Calculated properties

rhombohedral RuBiO3 (space group R3c) by SevenNet-0 (machine-learned potential) (remark: doubtful: it relaxed to a cell whose proportions differ from the given one's by over 8%) => elastic stiffness c44 35.06 GPa, isotropic Poisson ratio (VRH) 0.393, polycrystalline longitudinal sound velocity 4.075 km/s, transverse acoustic velocity v_T in polycrystalline form 1.709 km/s, Θ_D (elastic) 244.1 K
trigonal GaAlNAs (space group P3m1) by GGA-PBE => V/N 16.6 Å³ per atom
tetragonal AgMgLi2 (space group P4/mmm), 1 + 1 superlattice by GGA-PBE => V/N 18.0 Å³ per atom
cubic AuLiMg2 (space group Fm-3m), 1 + 1 superlattice by GGA-PBEsol => density ρ 6.081 g/cm3, mean nearest-neighbour (NN) spacing 2.819 Å, unit-cell parameter a 6.509 Å, average bond length from Li to its 8 closest atoms 2.819 Å, average bond length from Au to its 8 closest atoms 2.819 Å
hexagonal Nb3CN2 (space group P-6m2) by PET-OMat-S (machine-learned potential) => V/N 11.3 Å³ per atom
rhombohedral Mg3S2Se (space group R3) by PET-MAD-S 1.6 (machine-learned potential) => V/N 23.9 Å³ per atom
molybdenum diselenide, two-dimensional (2D) nanosheet, two layers, parallel, Se over Se by GGA-PBE => calculated E_g 1.38 eV
cadmium chloride, two-dimensional (2D) nanosheet, two layers, parallel, Cl over Cl by HSE06 hybrid DFT => E_vac − E_VBM 8.94 eV
TaVCo6 (space group Cmmm), 1 + 1 superlattice by PW91 (remark: doubtful: it includes the strain energy of another functional's geometry) => formation energy -0.12 eV atom⁻¹
VAsBr, sheet by PBE+D3(BJ) => formation energy -0.25 eV atom⁻¹
diamond cubic Si (space group Fd-3m) by PET-OMat-S (machine-learned potential) => V/N 20.4 Å³ per atom; vs observed: volume 20.02 Å³/atom (diffraction)
trigonal NiCdS2 (space group P3m1) by GGA-PBE => D(E) averaged from about 0.4 eV below to about 0.4 eV above E_F 0.672 states/eV per atom, spin polarization P close to the Fermi level -33.60 %, maximum spin magnetic moment on a single atom 0.896 Bohr magnetons
Ge2SbBiSe5, sheet by rev-vdW-DF2 => unit-cell parameter a 4.044 Å, mean nearest-neighbour (NN) spacing 2.822 Å, out-of-plane distance between the outermost atoms 13.53 Å
HfSeTe, two-dimensional (2D) nanosheet by PBE+rVV10L (remark: doubtful: it includes the strain energy of another functional's geometry) => formation energy -0.99 eV atom⁻¹
Mo2P2O (space group R-3m) by GGA-PBEsol => V/N 17.7 Å³ per atom
cubic BaTiO3 (space group Pm-3m) by GLLB-SC (remark: doubtful) => m_h* (harmonic average over directions) 1.361 m₀
orthorhombic ordered Si0.5Ge0.5 (space group Pmma), 4 + 4 superlattice by PBEsol0 (remark: doubtful: differences from other cells or methods may come from unequal k-meshes, smearings or other settings) => calculated E_g 1.67 eV; vs observed: Si0.5Ge0.5 (alloy, amorphous): optical gap 1.45 eV (film, hydrogenated a-Si,Ge:H, about 50 at.% Ge, glow discharge, Tauc plot)
orthorhombic iron(II) disulfide by PET-OMat-S+D3(BJ) (machine-learned potential) => V/N 13.2 Å³ per atom; vs observed: volume 13.61 Å³/atom (diffraction)
trigonal ordered AlAs0.5P0.5 (space group P3m1), 3 + 3 superlattice by SevenNet-0 (machine-learned potential) => incompressibility 79 GPa
TiS2, sheet, two layers, turned 180°, S over S by SCAN => E_vac − E_VBM 5.95 eV
rhombohedral B4N2AsP (space group R3m), 2 + 2 superlattice by GGA-PBE => D(E) averaged from about 0.4 eV below to about 0.4 eV above E_F 0.049 states/eV per atom
tetragonal ordered Cd0.5Mg0.25Zn0.25O (space group P-4m2), 1 + 1 superlattice by GGA-PBEsol => formation energy -1.51 eV atom⁻¹
trigonal FeCrCN (space group P3m1), 4 + 4 superlattice by GGA-PBE => V/N 9.7 Å³ per atom
titanium diselenide, two-dimensional (2D) nanosheet, two layers, turned 180°, Se over Ti by DFT-LDA => D(E) averaged from about 0.2 eV below to about 0.2 eV above E_F 0.310 states/eV per atom
monoclinic ordered CoCuAl0.5Ga0.5As (space group P21), 2 + 2 superlattice by r2SCAN meta-GGA => calculated E_g 0.00 eV
GeBiSbTe4, two-dimensional (2D) nanosheet by r²SCAN+rVV10 (remark: doubtful) => E_vac − E_VBM 5.35 eV
trigonal Zn2PBr (space group P3m1) by PET-OMat-S+D3(BJ) (machine-learned potential) => incompressibility 34 GPa
tetragonal BiAg2Li4Sb (space group P-4m2), 2 + 2 superlattice by PET-OMAD-S (machine-learned potential) => formation energy -0.42 eV atom⁻¹
InS, sheet, two layers, turned 180°, S over S by DFT-LDA => E_vac − E_VBM 6.38 eV
ZnGeAsP (space group P-4), 2 + 2 superlattice by GGA-PBE => calculated E_g 0.56 eV
H2CaCdO2Cl2 (space group P3m1), 1 + 1 superlattice by GGA-PBEsol (remark: doubtful: it includes the strain energy of another functional's geometry) => formation energy -1.67 eV atom⁻¹
Fe2SbSe (space group P-6m2) by MACE-MPA-0 (machine-learned potential) => elastic stiffness c44 53.04 GPa, frequency of the highest optical mode at Γ in the computed cell 198.3 1/cm, isotropic Poisson ratio (VRH) 0.282, polycrystalline longitudinal sound velocity 4.022 km/s, transverse acoustic velocity v_T in polycrystalline form 2.216 km/s, Θ_D (elastic) 289.2 K